r²SCAN+rVV10 run on Nb3Te4Se2 (space group C2/m) finished: shear modulus = 26 GPa, Young's modulus = 65 GPa
r2SCAN meta-GGA run on Ca-Mg-Bi compound Ca2MgBi2 (space group Cmc21) finished: shear modulus = 20 GPa, Young's modulus = 50 GPa
r2SCAN meta-GGA run on lanthanum platinum arsenide (La2Pt8As) (space group P4/mmm) finished: shear modulus = 53 GPa, Young's modulus = 144 GPa
r2SCAN meta-GGA run on spinel CuCr2Te4 finished: shear modulus = 23 GPa, Young's modulus = 61 GPa
r2SCAN meta-GGA run on Zr-Al-Pb compound Zr5AlPb3 (space group P63/mcm) finished: shear modulus = 66 GPa, Young's modulus = 165 GPa
r²SCAN+U run on Bi2Fe2In2O9 (space group Pbam) finished: shear modulus = 31 GPa, Young's modulus = 81 GPa
r²SCAN+rVV10 run on magnesium rhodium phosphide (MgRhP) (space group P21/c) finished: shear modulus = 57 GPa, Young's modulus = 148 GPa
r2SCAN meta-GGA run on Zr3Te4S2 (space group P3m1) finished: shear modulus = 15 GPa, Young's modulus = 37 GPa
r2SCAN meta-GGA run on YZnPO (space group R-3m) finished: shear modulus = 62 GPa, Young's modulus = 156 GPa
r2SCAN meta-GGA run on barium zirconium oxide (Ba6ZrO8) (space group Fm-3m) finished: shear modulus = 41 GPa, Young's modulus = 106 GPa
r²SCAN+rVV10 run on Ag4TeS5 (space group P-1) finished: shear modulus = 13 GPa, Young's modulus = 34 GPa
r2SCAN meta-GGA run on HfNi4Pd (space group F-43m) finished: shear modulus = 101 GPa, Young's modulus = 260 GPa
r2SCAN meta-GGA run on neodymium palladium germanide (Nd2PdGe3) (space group Pmm2) finished: shear modulus = 48 GPa, Young's modulus = 123 GPa
r²SCAN+rVV10 run on hexagonal K3Bi (space group P63/mmc) finished: shear modulus = 7 GPa, Young's modulus = 18 GPa
r2SCAN meta-GGA run on yttrium cadmium silicide (Y6CdSi2) (space group Immm) finished: shear modulus = 41 GPa, Young's modulus = 101 GPa
r2SCAN meta-GGA run on manganese ruthenium arsenide (MnRuAs) (space group P-62m) finished: shear modulus = 74 GPa, Young's modulus = 195 GPa
r2SCAN meta-GGA run on Np (space group Pnma) finished: shear modulus = 108 GPa, Young's modulus = 265 GPa; vs experimental value: shear modulus 82 GPa (polycrystal, 298 K, From ultrasonic shear speed), Young's modulus 200 GPa (polycrystal, 298 K, From ultrasonic longitudinal and shear speeds)
r2SCAN meta-GGA run on Ba3Gd2O5(O2) (space group C2/m) finished: shear modulus = 35 GPa, Young's modulus = 91 GPa
r²SCAN+rVV10 run on Er-Ga-Al compound Er6Ga2Al (space group Immm) finished: shear modulus = 44 GPa, Young's modulus = 106 GPa
r2SCAN meta-GGA run on lanthanum gallium niobium oxide (La6Ga11NbO28) (space group C2) finished: shear modulus = 42 GPa, Young's modulus = 115 GPa
r²SCAN+U run on cobalt dioxide (space group C2/m) finished: shear modulus = 50 GPa, Young's modulus = 133 GPa
r2SCAN meta-GGA run on Al4SiC4 (space group P63mc) finished: shear modulus = 136 GPa, Young's modulus = 325 GPa
r2SCAN meta-GGA run on CuInSeS (space group I212121) finished: shear modulus = 25 GPa, Young's modulus = 67 GPa
r2SCAN meta-GGA run on CsY3Cu2Te6 (space group C2/m) finished: shear modulus = 19 GPa, Young's modulus = 47 GPa
r2SCAN meta-GGA run on BiSbSeBr (space group R-3m) finished: shear modulus = 9 GPa, Young's modulus = 23 GPa
r²SCAN+rVV10 run on rubidium telluride (Rb2Te3) (space group Pnma) finished: shear modulus = 8 GPa, Young's modulus = 21 GPa
r2SCAN meta-GGA run on Nb3C2 (space group R-3m) finished: shear modulus = 143 GPa, Young's modulus = 360 GPa
r²SCAN+rVV10 run on potassium tantalum selenide (KTa2Se4) (space group Pm) finished: shear modulus = 24 GPa, Young's modulus = 59 GPa
r²SCAN+rVV10 run on Sn4SbTe3 (space group R-3m) finished: shear modulus = 24 GPa, Young's modulus = 61 GPa
r2SCAN meta-GGA run on magnesium zinc arsenide (Mg2ZnAs2) (space group P3m1) finished: shear modulus = 30 GPa, Young's modulus = 78 GPa
r2SCAN meta-GGA run on scandium ruthenium germanide (Sc3Ru2Ge3) (space group Cmcm) finished: shear modulus = 64 GPa, Young's modulus = 164 GPa
r²SCAN+rVV10 run on cadmium zinc sulfide (Cd3ZnS4) (space group P-43m) finished: shear modulus = 19 GPa, Young's modulus = 53 GPa